At the r²SCAN level, the monoclinic GeSiTi (11-1) surface (#15) (remark: on (11−1), nearest to Ge) shows an energy of H2O's fragments side by side in r2SCAN of -0.52 eV. According to r²SCAN, the (001) surface of ThPb (I41/amd) has a surface energy of 0.72 J/m2. At the r2SCAN+rVV10 level, the monoclinic La₂O₇Sn₂ (101) surface (#11) (remark: perhaps lowered by a distortion) shows a surface energy of 0.82 J/m2. At the r²SCAN level, YTaPt6 (P4/mmm) shows a volume of 16.4 Å³/atom. According to r²SCAN, AlGeO3 (P-31m) has a bulk modulus of 146 GPa. At the r²SCAN level, the (110) surface of Co2CrAl (Fm-3m) (remark: on (110), next to Co and Cr) shows an energy of NH3's fragments side by side in r2SCAN of -1.61 eV. At the r²SCAN level, PtGe2Si21O48 (C2) (no spin) shows a formation energy of -2.75 eV/atom. According to r²SCAN, trigonal AlF₄₈K₈Li₈Pb₇ (#149) has a formation energy of -2.67 eV/atom. According to r²SCAN, tetragonal InTa₂Ti₂ (#139) has a magnetic moment of 0.00 μB/atom. At the r2SCAN+rVV10 level, orthorhombic GeS₄Y₆ (#63) shows a density of 4.91 g/cm³, an energy above competing phases of 21 meV/atom, a cohesive energy of 5.76 eV/atom and a states at Fermi level of 0.45 per eV per atom. According to r2SCAN+U, cubic Ca₆O₈Ti (#225) has a magnetic moment of 0.00 μB/atom. According to r2SCAN+rVV10, Ti2WGa (P4/mmm) has a density of 9.26 g/cm³, an energy above competing phases of 23 meV/atom, a cohesive energy of 5.67 eV/atom and a states at Fermi level of 0.52 per eV per atom. According to r²SCAN, the orthorhombic Ga₆La₄O₁₅ (310) surface (#46) has a surface energy of 1.28 J/m2. According to r²SCAN, the rhombohedral Pd₃Se₄ (0001) surface (#166) has a surface energy of 0.12 J/m2. At the r2SCAN+rVV10 level, monoclinic Bi₂₄HfSb₇Se₄₈ (#8) shows a formation energy of -0.40 eV/atom. At the G0W0 from r2SCAN (with r2SCAN's spin-orbit coupling added) level, AgIn3As2Se2 (Fmm2) shows a theoretical least direct gap by G0W0 with spin-orbit coupling of 0.32 eV and a theoretical excess of the least direct gap over the band gap by G0W0 with spin-orbit coupling of 0.00 eV. According to r²SCAN, hexagonal AuGaHf (#187) has a bulk modulus of 146 GPa. According to GGA-PBEsol, the orthorhombic AlHfZn (110) surface (#74) has a surface energy of 2.04 J/m2. At the r²SCAN level, monoclinic BaIn₂O₄ (#14) shows an elongation of the equilibrium shape of 1.15, a flatness of the equilibrium shape of 1.06, a share of the equilibrium shape on its main form of face of 28 %, a mean surface energy of the equilibrium shape of 1.029 J/m², a formation energy of a 5 nm particle of -2.027 eV per atom and a sphericity of the equilibrium shape of 0.93. According to DD-RSH-CAM, as a correction to r2SCAN, the tetragonal Ga₂GeMgN₄ (110) surface (#121) (remark: from the mean of two faces 0.9 eV apart) has an ionisation energy by DD-RSH-CAM of 6.82 eV and an electron affinity by DD-RSH-CAM of 2.92 eV. According to r²SCAN, tetragonal AsCeCuN (#129) has an elongation of the equilibrium shape of 1, a flatness of the equilibrium shape of 1.21, a mean surface energy of the equilibrium shape of 0.86 J/m², a formation energy of a 5 nm particle of -0.907 eV per atom, a sphericity of the equilibrium shape of 0.91 and a share of the equilibrium shape on {001} of 0.0 %. According to r2SCAN, against HSE06's band edges, a N-for-O substitution (N_O) in monoclinic InNaO₈W₂ (#13) has a defect's donor level, below the conduction-band bottom of 3.12 eV, a defect's deepest level, from the nearer band edge of 2.01 eV and a dopant acceptor level above the valence-band top of 2.01 eV. At the r²SCAN level, hexagonal Cu₇Si (#187) shows a bulk modulus of 167 GPa. According to derived from r2SCAN, and from the RPA on the lowest face (on RPBE's orbitals, with r2SCAN's relaxation), orthorhombic CuGeY₂ (#38) has a ratio of shear modulus times atomic spacing to surface energy by the RPA of 13.5. According to a learned potential, on slabs that it relaxed and DFT didn't, cubic B₆Co₂₁Hf₂ (#225) has a mean surface energy of the equilibrium shape, from slabs that a learned potential relaxed and DFT didn't of 2.99 J/m², a share of the equilibrium shape on its main form of face, from slabs that a learned potential relaxed and DFT didn't of 27 %, a flatness of the equilibrium shape, from slabs that a learned potential relaxed and DFT didn't of 1, an elongation of the equilibrium shape, from slabs that a learned potential relaxed and DFT didn't of 1 and a sphericity of the equilibrium shape, from slabs that a learned potential relaxed and DFT didn't of 0.98. According to r²SCAN, the (114) surface of NbAs (I41md) has a surface energy of 2.05 J/m2. At the r²SCAN level, the tetragonal Re₂SnTi₃ (001) surface (#123) shows a work function of 4.42 eV. At the GGA-PBEsol level, a neutral Ca vacancy defect (Vac_Ca) in hexagonal Ag₂Al₃Ca (#191) (calcium-rich environment) shows a formation energy of 3.13 eV. At the r²SCAN level, the monoclinic AgCa₃Cu (001) surface (#11) shows a work function of 2.77 eV. At the r2SCAN+U+rVV10 level, the monoclinic Ba₂O₉V₃ (001) surface (#4) shows an ionization potential of 5.23 eV. According to r²SCAN, orthorhombic Fe₂O₅Sr₂ (#69) has a volume of 13.6 Å³/atom. When Fe2O5Sr2 (Ima2) is measured, the volume is 13.57 Å³/atom (diffraction). At the r2SCAN+rVV10 level, the tetragonal K₃Se₄V (110) surface (#121) (remark: perhaps lowered by a distortion) shows a surface energy of 0.14 J/m2.